cubic vanadium nitride | DFT-PBEsol | mean density of states in a window of roughly ±0.2 eV centred on E_F: 0.824 states/eV per atom | ⟨v_F⟩: 4.539 10⁵ m/s | G_H: 176.4 GPa | E_VRH: 452.4 GPa | second-order elastic constant C11: 695.4 GPa | second-order elastic constant C12: 172.1 GPa [observed: shear modulus = 142 GPa (NaCl type), Young's modulus = 357 GPa (NaCl type); VN (Fm-3m): C11 = 533 GPa (film, line-focus acoustic microscopy); VN (cubic, Fm-3m): C12 = 142 GPa (epitaxial single-crystal film on MgO(001), 2.6 um thick, SAW velocity directional variation)]
zirconium disulfide [P42/nmc, no. 137] | DFT-PBE | calculated E_g (direct): 0.903 eV